DFT results

Formula; Space group; Case; observed; Functional; Remark; Result
W2MoReS8; Imm2; -3.6% uniaxial strain along [100]; -; optB88-vdW; -; "density of states within about 0.4 eV of the Fermi level 0.211 states/eV per atom; energy relative to the unstrained cell 13.30 meV/atom; uniaxial stress, positive in tension -7.044 GPa"
spinel MgCo₂O₄; -; -; -; MACE-MPA-0 (machine-learned potential); -; volume 10.0 Å³/atom
demicheleite-(I) (BiSI); Pnma; -; band gap = 1.51 eV (powder, diffuse reflectance); DFT (LDA); -; calculated band gap 1.58 eV
Li₃VO₄; Pnma; -; Li3VO4 (Pmn21): optical gap = 3.87 eV (single crystal, UV-visible transmission edge); DFT (LDA); -; calculated smallest direct gap 3.829 eV
Ga₄TeSe₂S; P3m1; -; -; PBE+D3(BJ); -; hole mass (harmonic mean over directions) 0.262 m_e
Cu₂Co₃; P3̄m1; in the unit cell of Cu₂Al₃; -; PW91; -; net magnetic moment 1.10 μB/atom
FePt; Pm-3m; -; FePt (P4/mmm): formation enthalpy = -45.9 kJ/mol (give or take 0.02); SevenNet-0 (machine-learned potential); not the ground state; formation energy -0.11 eV/atom
MoNi2Al; Fm-3m; -; -; MACE-MPA-0 (machine-learned potential); -; volume 12.9 Å³/atom
BiFeO₃; R3m; -; BiFeO3 (perovskite, R3c): density = 8.331 g/cm³ (from unit-cell volume); DFT-PBEsol; -; "density 8.909 g/cm³; mean distance to the nearest neighbour 1.986 Å; lattice constant a 5.423 Å; lattice constant c 6.868 Å; shortest distance from Bi to another atom 2.271 Å"
AgCu₂In; P4/mmm; -; -; DFT (LDA); doubtful; mean Fermi velocity 11.83 10⁵ m/s
CsAuAgCl₃; Ama2; (001) in-plane biaxial strain of +2.4%; -; DFT-PBE; -; volume 36.5 Å³/atom
CdSnO₃; C2/m; +1.2% uniaxial strain parallel to [010]; -; DFT-PBE; -; volume 14.5 Å³/atom
CrMoN2; P-3m1; -; -; MACE-MPA-0 (machine-learned potential); -; lowest optical phonon at the zone centre (negative if imaginary) 171.0 cm⁻¹
CaBe2Ge2-type LaNi₂As₂; -; (001) in-plane biaxial strain of -3.6%; -; PET-OMat-S (machine-learned potential); -; volume 16.7 Å³/atom
HfZrSnSiO₈; Pmmm; -; -; mBJ; -; mean electron effective mass 0.67 m_e
HfGe₂SiO₈; C2; -; -; MACE-MPA-0 (machine-learned potential); -; "shear modulus (Hill average) 19.68 GPa; Young's modulus (Hill average) 43.29 GPa; Poisson's ratio (Hill average) 0.100; longitudinal speed of sound in a polycrystal 3.472 km/s; transverse speed of sound in a polycrystal 2.315 km/s; elastic Debye temperature 287.0 K"
PtNi₃Ge₄; Pm; (100) biaxial strain, ε∥ = +2.25%, ε⊥ = 0; -; DFT-PBEsol; doubtful; energy relative to the unstrained cell 12.56 meV/atom
Fe2TiO4; Fd-3m; -; "saturation moment per atom = 0.029 μB (ulvöspinel, in a saturating field, approximate; weak net moment of a nominal antiferromagnet)"; DFT-PBE; -; net magnetic moment 1.14 μB/atom
SrCaPt₃O₈; R3m; -; -; DFT-PBE; -; formation energy -1.36 eV/atom
ordered Ge₀.₅Si₀.₅O₂; P2₁; (001) in-plane biaxial strain of -0.75%; -; DFT-PBEsol; -; mean electron effective mass 0.56 m_e
rock-salt TiC; Fm-3m; -; -; RPBE; -; density of states within about 0.2 eV of the Fermi level 0.149 states/eV per atom
ScPb₂TaO₆; Pmm2; (001) in-plane biaxial strain of -1%; -; CHGNet 0.3.0 (machine-learned potential); -; "energy relative to the unstrained cell 2.040 meV/atom; mean in-plane stress, positive in tension -2.350 GPa"
K₂OsF₅Br; I4mm; -; -; RPBE; -; "density of states within about 0.2 eV of the Fermi level 0.619 states/eV per atom; spin polarisation near the Fermi level -100 %; largest spin moment on one atom 1.456 μB"
MgHfHg6; P-6m2; -1.5% uniaxial strain along [0001]; -; PET-MAD-S 1.6 (machine-learned potential); -; volume 21.5 Å³/atom